Relaxed structures from a DFT study of Be on Zr's site in ZrO2 (P42/nmc)

They can include metastable forms and reference structures, such as a clean host or a free molecule. Learned potentials proposed many of the starting structures, and made any amorphous part.

A periodic cell (BeO40Zr19), relaxed in DD-RSH-CAM with forces of up to 0.10 eV/Å left:
60
Lattice="3.6008 7.2017 -5.2272 3.6008 7.2017 5.2272 7.2017 -3.6008 -5.2272" pbc="T T T"
O 9.889 2.726 -8.146
O 8.085 4.488 -7.6
Zr 6.359 4.435 -6.555
Zr 10.041 4.506 -6.497
O 6.381 6.214 -5.55
O 9.97 2.616 -5.542
O 6.309 2.754 -5.464
O 13.455 9.908 -5.499
O 9.775 6.38 -5.449
O 7.949 0.892 -4.952
O 8.186 4.409 -4.987
O 4.395 4.51 -4.996
O 11.841 7.977 -4.958
O 7.885 8.136 -4.672
Zr 8.11 -0.95 -3.964
Zr 4.55 2.661 -3.987
Zr 8.066 6.186 -4.043
Zr 8.105 2.659 -3.862
Zr 4.484 6.252 -3.89
Zr 11.67 9.819 -3.932
Zr 8.085 9.98 -3.904
Zr 11.509 6.337 -3.757
O 6.264 10.395 -3.153
O 9.966 2.646 -2.894
O 6.309 2.779 -2.868
O 6.365 6.3 -2.891
O 6.377 -1.001 -2.816
O 9.657 6.645 -2.785
O 9.843 9.741 -2.832
O 4.515 4.54 -2.391
O 8.146 4.482 -2.377
O 8.246 11.784 -2.419
O 8.076 1.015 -2.311
O 11.71 8.098 -2.327
O 4.53 0.957 -2.162
O 4.648 8.007 -2.226
Be 6.099 7.466 -1.695
O 7.391 8.605 -1.711
Zr 2.733 4.518 -1.405
Zr 6.409 11.694 -1.449
Zr 2.681 0.87 -1.286
Zr 6.359 0.927 -1.3
Zr 9.85 4.421 -1.274
Zr 6.306 4.543 -1.29
Zr 9.903 8.077 -1.127
O 7.025 9.651 -0.798
O 2.656 2.737 -0.45
O 6.134 6.421 -0.433
O 6.369 2.64 -0.22
O 9.99 6.159 -0.228
O 4.627 4.475 0.2
O 1.049 0.826 0.345
O 7.99 4.514 0.265
O 4.176 8.191 0.425
O 8.543 8.006 0.52
Zr 4.567 6.321 1.169
Zr 8.173 6.239 1.381
O 6.284 9.896 2.042
O 6.321 6.501 2.245
O 4.42 8.298 2.991

A periodic cell (BeO40Zr19, charge +1, atomic moments summing to 0.9 μB), relaxed in r2SCAN:
60
Lattice="3.6008 7.2017 -5.2272 3.6008 7.2017 5.2272 7.2017 -3.6008 -5.2272" pbc="T T T"
O 9.936 2.925 -8.12
O 10.046 6.026 -8.028
O 7.982 4.489 -7.585
Zr 6.188 4.493 -6.601
Zr 9.713 4.531 -6.396
O 13.479 9.834 -5.581
O 9.821 2.635 -5.517
O 6.315 2.768 -5.482
O 6.181 6.211 -5.453
O 9.738 6.422 -5.438
O 7.997 0.933 -5.018
O 11.805 7.994 -5.002
O 8.158 4.55 -4.947
O 7.903 8.151 -4.872
Zr 4.283 6.163 -4.175
Zr 8.058 -0.827 -4.054
Zr 8.059 2.701 -3.964
Zr 4.555 2.617 -3.927
Zr 11.789 6.206 -3.934
Zr 11.664 9.842 -3.89
Zr 8.003 9.948 -3.9
Zr 8.207 6.4 -3.837
O 9.821 2.974 -2.96
O 5.987 6.83 -3.013
O 6.206 10.002 -2.956
O 2.777 2.749 -2.897
O 9.989 6.39 -2.867
O 9.816 9.856 -2.874
O 6.304 2.743 -2.813
O 8.079 0.938 -2.411
O 4.596 4.692 -2.435
O 11.77 8.226 -2.387
O 7.992 11.74 -2.408
O 4.538 0.803 -2.292
O 7.959 4.82 -2.335
O 8.032 8.005 -2.166
O 5.511 7.725 -2.139
Zr 2.767 4.524 -1.393
Zr 6.354 0.932 -1.326
Zr 9.867 4.482 -1.338
Zr 9.893 8.104 -1.308
Zr 6.243 11.355 -1.282
Zr 2.708 0.849 -1.245
Zr 6.302 4.523 -1.156
Be 6.865 7.999 -0.954
O 2.659 2.759 -0.328
O 9.914 6.258 -0.276
O 6.461 6.436 -0.263
O 6.359 9.537 -0.305
O 6.332 2.654 -0.204
O 4.554 4.541 0.222
O 4.19 8.115 0.25
O 7.935 11.542 0.157
O 0.874 0.887 0.29
O 8.098 4.448 0.265
O 8.351 8.053 0.372
Zr 8.09 6.236 1.324
Zr 4.44 6.373 1.291
O 6.254 6.317 2.349
O 4.536 8.152 2.883

A periodic cell (BeO40Zr19, charge +1, atomic moments summing to 0.9 μB), relaxed in r2SCAN with forces of up to 0.18 eV/Å left:
60
Lattice="3.6008 7.2017 -5.2272 3.6008 7.2017 5.2272 7.2017 -3.6008 -5.2272" pbc="T T T"
O 9.886 2.778 -8.151
O 7.97 4.35 -7.624
Zr 9.911 4.439 -6.573
Zr 6.255 4.473 -6.538
O 9.86 6.335 -5.554
O 9.928 2.601 -5.522
O 6.367 2.722 -5.46
O 13.606 9.899 -5.515
O 6.327 6.181 -5.404
O 4.39 4.381 -5.005
O 8.226 4.411 -5.029
O 11.788 8.081 -4.953
O 8.031 0.843 -4.931
O 8.086 8.105 -4.913
Zr 8.326 6.185 -4.108
Zr 4.596 2.558 -4.005
Zr 4.399 6.259 -4.014
Zr 8.044 9.983 -3.995
Zr 8.106 2.639 -3.923
Zr 11.814 6.299 -3.895
Zr 11.591 9.851 -3.854
Zr 8.067 -0.989 -3.835
O 6.612 6.836 -2.961
O 6.32 10.093 -2.961
O 6.241 -1.028 -2.891
O 2.838 2.821 -2.943
O 9.874 2.805 -2.9
O 9.893 6.531 -2.86
O 6.304 2.705 -2.835
O 9.725 9.567 -2.827
O 4.509 0.886 -2.364
O 8.052 4.677 -2.413
O 4.71 4.83 -2.407
O 8.117 11.712 -2.389
O 8.077 0.886 -2.327
O 11.826 8.154 -2.33
O 7.084 7.807 -2.158
O 4.562 8.14 -2.189
Zr 2.873 4.513 -1.402
Zr 6.296 0.95 -1.312
Zr 9.872 4.44 -1.349
Zr 6.292 11.461 -1.272
Zr 2.723 0.855 -1.231
Zr 6.363 4.587 -1.171
Zr 10.094 8.022 -1.181
Be 5.711 8.088 -0.969
O 2.812 2.738 -0.351
O 10.043 6.16 -0.266
O 6.183 6.49 -0.266
O 6.179 9.622 -0.316
O 6.353 2.715 -0.211
O 4.599 4.526 0.211
O 8.063 4.514 0.238
O 8.393 8.018 0.227
O 1.103 0.874 0.336
O 4.258 8.118 0.357
Zr 4.494 6.328 1.301
Zr 8.057 6.31 1.295
O 6.293 6.343 2.398
O 4.533 8.225 2.934
